{"compound": "rock-salt InAs", "space_group": "Fm-3m", "experiment": "InAs (F-43m): volume = 27.79 Å³/atom (diffraction)", "method": "PBEsol", "V/N [Å³/atom]": 22.5}
{"compound": "AgRbO", "space_group": "I4/mmm, no. 139", "system": "-0.5% isotropic strain within the (001) plane", "method": "PBEsol", "calculated Eg^dir [eV]": 1.531}